We ran r2SCAN on Mg2Ni9Ge7 (P-3m1) and found that its bulk resistivity at room temperature is 24.5 uOhm cm.
When Zr2CH2 (P-3m1) is calculated with PBEsol, the bulk resistivity at room temperature is 7.3 uOhm cm.
We ran r2SCAN on Al₇ZnSc₃Ge (Pmmm, #47) and found that its bulk resistivity at room temperature is 10.6 uOhm cm.
When BaCu9Au4 (I4/mcm) is calculated with r2SCAN, the bulk resistivity at room temperature is 11.7 uOhm cm.
We ran r2SCAN on Ti₂ScN₃ (Immm, #71) and found that its bulk resistivity at room temperature is 18.8 uOhm cm.
When AlB2-type MgB₂ is calculated with r2SCAN, the bulk resistivity at room temperature is 6.4 uOhm cm. In the lab, it shows a resistivity of 14.4 μΩ cm (polycrystal, 300 K, fully dense, minor MgO, four-probe).
When L10 CdPd is calculated with PBEsol, the bulk resistivity at room temperature is 3.1 uOhm cm.
We ran r2SCAN on Mg2HfB6 (Cmmm) and found that its bulk resistivity at room temperature is 9.3 uOhm cm.
When Be₂Hf₃C₄ (R3̄m, #166) is calculated with r2SCAN, the bulk resistivity at room temperature is 16.3 uOhm cm.
When Tc₂MoNb₂ (P4mm, #99) is calculated with r2SCAN, the bulk resistivity at room temperature is 7.1 uOhm cm.
When Al₃Zn₅Ag₃ (P3m1, #156) is calculated with r2SCAN, the bulk resistivity at room temperature is 10.0 uOhm cm.
We ran r2SCAN on Hf4C3N (Pm-3m) and found that its bulk resistivity at room temperature is 14.1 uOhm cm.
When V₃B₄ (P4̄m2, #115) is calculated with r2SCAN, the bulk resistivity at room temperature is 10.1 uOhm cm.
When Ti₃ZrB₈ (P6/mmm, #191) is calculated with r2SCAN, the bulk resistivity at room temperature is 6.7 uOhm cm.
When B20 GaPt is calculated with r2SCAN, the bulk resistivity at room temperature is 28.3 uOhm cm.
When Cu₂LiO₃ (Pmmn, #59) is calculated with PBEsol, the bulk resistivity at room temperature is 19.4 uOhm cm.
When Ti₄GeN₂ (Cmcm, #63) is calculated with r2SCAN, the bulk resistivity at room temperature is 43.2 uOhm cm.
We ran r2SCAN on Rh₃Mg₂Dy (P4/mmm, #123) and found that its bulk resistivity at room temperature is 5.3 uOhm cm.
When AuCu₉Ca₂ (Pmmm, #47) is calculated with PBEsol, the bulk resistivity at room temperature is 6.4 uOhm cm.
We ran r2SCAN on GaRh₅Ti₂ (Pbam, #55) and found that its bulk resistivity at room temperature is 47.5 uOhm cm.
When Tc₃N (P6̄m2, #187) is calculated with r2SCAN, the bulk resistivity at room temperature is 16.6 uOhm cm.
When PtLi₂As (F4̄3m, #216) is calculated with r2SCAN, the bulk resistivity at room temperature is 49.4 uOhm cm.
When Ti3RuOs2 (P-3m1) is calculated with r2SCAN, the bulk resistivity at room temperature is 4.6 uOhm cm.
We ran r2SCAN on FeB2 (Pmmn) and found that its bulk resistivity at room temperature is 41.0 uOhm cm.
We ran r2SCAN on Au₄Pd₅Sm (P4/m, #83) and found that its bulk resistivity at room temperature is 12.1 uOhm cm.
We ran PBEsol on NiSmC₂ (Amm2, #38) and found that its bulk resistivity at room temperature is 66.5 uOhm cm.
When Ti2ReOs (Fm-3m) is calculated with r2SCAN, the bulk resistivity at room temperature is 8.3 uOhm cm.
When ZnAu₄Mg₃ (P4/mmm, #123) is calculated with r2SCAN, the bulk resistivity at room temperature is 8.2 uOhm cm.
We ran r2SCAN on HgPt (P4/mmm, #123) and found that its bulk resistivity at room temperature is 4.5 uOhm cm.
When Ti₃ScC₄ (Pm3̄m, #221) is calculated with r2SCAN, the bulk resistivity at room temperature is 10.1 uOhm cm.
When AlV₂C MAX phase (P6₃/mmc, #194) is calculated with PBEsol, the bulk resistivity at room temperature is 16.2 uOhm cm. When it is measured, the resistivity is 80 μΩ cm (polycrystal, 295 K, four-probe).
We ran r2SCAN on PtLaSi₂ (Cmcm, #63) and found that its bulk resistivity at room temperature is 19.4 uOhm cm.